Calculated properties

## In₂GaAl₂Sb₅ (Cm, monoclinic), biaxially strained by -4.5% in the (001) plane
DFT-r2SCAN results
direction-averaged hole mass mh (harmonic mean): 0.137 m_e
E_strain: 38.71 meV/atom
⟨σ∥⟩ (tension positive): -4.525 GPa

## Ba₂LaAg₃O₆ (P4/mmm, tetragonal), biaxially strained by +4.5% in the (110) plane
DFT-PBEsol results
E_strain: 25.22 meV/atom
⟨σ∥⟩ (tension positive): 5.061 GPa

## hexagonal CsMgCl3 (P63/mmc), -0.5% biaxial strain in the (0001) plane
DFT-PBE results
strain perpendicular to the (0001) plane: 0.084 %

## NiHfO₃ (R3c, rhombohedral)
mBJ results
maximum local spin moment: 1.769 μ_B

## Cd₂Zn₂S₃Se (Pm, monoclinic)
PET-OMAD-S+D3(BJ) (machine-learned potential) results
min. optical phonon freq. at Γ (imag. as negative): 26.44 cm⁻¹

## HfMo₂N₃ (P-6m2, hexagonal)
DFT-PBEsol results
V/N: 10.4 Å³ per atom

## TiSnSe₄ (P2/m, monoclinic)
rVV10 results
a: 5.985 Å
b-axis length: 3.733 Å
c-axis length: 6.743 Å
ρ_calc: 5.319 g cm⁻³
average nearest-neighbour interatomic distance: 2.637 Å
angle β between the conventional lattice vectors a and c: 90.33 degrees

## Hg3ZnS3Se (Pm)
DFT-r2SCAN results
average Hg-site bond length (4 nearest neighbors): 2.585 Å

## NiPt (P4/mmm, tetragonal), with the lattice vectors of NiFe
DFT-r2SCAN results
magnetic moment per atom: 0.50 μB/atom
measured: unstrained Ni0.5Pt0.5 (alloy, Fm-3m): saturation moment per atom = 0.22 μB (average moment per atom)

## Ba₃B₂N₄ (P2₁2₁2₁, orthorhombic), biaxially strained by +1.6% in the (001) plane
DFT-PBEsol results
⟨σ∥⟩ (tension positive): 1.401 GPa

## AlN, under 10 GPa pressure
MACE-MPA-0+D3(BJ) (machine-learned potential) results
V/N: 9.9 Å³ per atom
measured: AlN (P63mc) at ambient pressure: volume = 10.43 Å³/atom (diffraction)

## SnSi₃C₂Ge₂ (P3m1, trigonal), biaxially strained by +2% in the (0001) plane
DFT (LDA) results
strain perpendicular to the (0001) plane: -0.660 %

## PbZnTe₂ (R-3m, rhombohedral)
rSCAN results
electronic DOS in a window of about ±0.2 eV centered on the Fermi energy: 0.109 states/eV per atom

## W₄Se₇S (Cm, monoclinic)
DFT-PBEsol results
remark: doubtful: it includes the strain energy of another functional's geometry
ΔEf: -0.60 eV per atom

## NiZnInBi (P3m1), +1.5% biaxial strain in the (0001) plane
DFT-PBEsol results
strain perpendicular to the (0001) plane: -0.973 %

## zincblende SiSn
DFT-PBEsol results
ΔEf: 0.14 eV per atom

## KLaZr2O6 (Amm2)
DFT-PBEsol results
direction-averaged hole mass mh (harmonic mean): 1.392 m_e

## PdTe2 (Pa-3)
DFT-PBEsol results
a: 6.597 Å
ρ_calc: 8.365 g cm⁻³
average nearest-neighbour interatomic distance: 2.725 Å
minimum first-shell distance around Te: 2.725 Å
largest Te–ligand distance in the first coordination shell: 2.977 Å
measured: PdTe2 (CdI2 type, P-3m1): density = 8.29 g/cm³ (polycrystal)

## Os (P63/mmc), +2.25% biaxial strain in the (0001) plane, other dimensions held
DFT-PBEsol results
remark: without LO-TO splitting
ω_max(Γ): 208 cm⁻¹

## H4InNF4 (I4/mcm)
PET-MAD-S 1.6+D3(BJ) (machine-learned potential) results
min. optical phonon freq. at Γ (imag. as negative): -448.4 cm⁻¹

## WMoS₃Te (Imm2, orthorhombic)
PBE+D3(BJ) results
ΔEf: -0.73 eV per atom

## WMoO₆ (P2₁, monoclinic), uniaxially strained by +3% along [100]
DFT-PBE results
remark: doubtful
direction-averaged hole mass mh (harmonic mean): 2.768 m_e

## RbCoPBr (Cc)
revPBE results
V/N: 31.9 Å³ per atom

## TaNbAsP (P3m1, trigonal), under +3.6% shear between [11-20] and [0001]
DFT-PBE results
average nearest-neighbour interatomic distance: 2.527 Å
minimum first-shell distance around As: 2.593 Å
largest As–ligand distance in the first coordination shell: 2.684 Å

## LiNbS₃ (R-3, rhombohedral), uniaxially strained by +0.75% along [1-100]
DFT-PBEsol results
V/N: 19.0 Å³ per atom

## Mg₄SiGe (P4/mmm, tetragonal), uniaxially strained by +1.5% along [100]
PET-MAD-S 1.6+D3(BJ) (machine-learned potential) results
remark: without LO-TO splitting
ω_max(Γ): 347 cm⁻¹

## SnZnS₂ (R3m, rhombohedral), +2.4% (0001) biaxial strain, out-of-plane dimension fixed
HSE06@PBE results
calculated Eg^dir: 1.406 eV

## HfWZr₂Si₄ (Pm, monoclinic)
DFT-PBEsol results
a: 5.140 Å
b-axis length: 3.767 Å
c-axis length: 6.691 Å
ρ_calc: 8.425 g cm⁻³
average nearest-neighbour interatomic distance: 2.541 Å
angle β between the conventional lattice vectors a and c: 91.12 degrees

## Cd₄HgTe₅ (I-4, tetragonal)
Stillinger-Weber (force field) results
V/N: 33.9 Å³ per atom

## Be₅Zr (P6/mmm, hexagonal)
DFT-PBEsol results
ρλ along the c-axis: 19.04 10⁻¹⁶ Ω m²

## LiLaBr₄ (R-3m, rhombohedral)
PBE+D3(BJ) results
ρ_calc: 4.702 g cm⁻³
average nearest-neighbour interatomic distance: 2.961 Å
a: 4.987 Å
c-axis length: 22.90 Å
average La-site bond length (6 nearest neighbors): 3.039 Å

## Zr2GeSiO8 (P3), +1.5% uniaxial strain along [11-20]
PBE+SOC results
calculated band gap: 4.89 eV